Formula	Symmetry	System	Method	Mean atomic volume [Å³/atom]	experiment
δ-HAlO₂	Pmn2₁, no. 31	-	GGA-PBE	7.3	volume = 7.05 Å³/atom (diffraction)
orthorhombic NiGe	-	ε_biax = +1% in the (001) plane	GGA-PBEsol	13.2	unstrained NiGe (Pnma): volume = 13.40 Å³/atom (diffraction)
tetragonal BaHfO₂S	P4/mmm, no. 123	at 3 GPa	GGA-PBEsol	17.5	-
monoclinic Ti₃PtGe₄	Pm, no. 6	-	GGA-PBE	16.7	-